Calculations on SrTl<sub>2</sub>O<sub>2</sub> (strontium thallium oxide) (R-3m, No. 166) with PET-OMAD-S+D3(BJ) (machine-learned potential) yield a lowest q = 0 optical phonon frequency ν<sub>opt</sub> (minus sign if imaginary) of 41.94 cm⁻¹, a κ<sub>l</sub>,avg (300 K) of 2.839 W/mK, a lattice thermal conductivity perpendicular to the c axis at 300 K of 3.598 W/mK, a κ<sub>L</sub> along the c axis at 300 K of 1.322 W/mK and an average lattice thermal conductivity of the isotopically pure crystal at 300 K of 2.846 W/mK.

With RS-DDH, we obtain for RbH (rubidium hydride) (P6<sub>3</sub>/mmc, No. 194) a calculated E<sub>g</sub> (direct) of 5.353 eV. In the lab, RbH (Fm-3m) shows an optical gap of 4.91 eV (at an unstated temperature, by optical transmission).